DFT results

With PBE, we obtain for LuAl3O6 (space group R3) (+0.8% uniaxial strain along [1-100]) a lattice constant a of 5.066 Å, a lattice constant c of 13.37 Å, a density of 5.931 g/cm³, a mean distance to the nearest neighbour of 1.915 Å, a shortest distance from Al to its first shell of neighbours of 1.865 Å and a longest distance from Al to its first shell of neighbours of 2.028 Å. With PET-MAD-S 1.6 (machine-learned potential), we obtain for alpha-Al2O3 (space group R-3c) (at 5 GPa) a volume of 8.3 Å³/atom. Measurements on Al2O3 (R-3c) at ambient pressure find a volume of 8.47 Å³/atom (diffraction).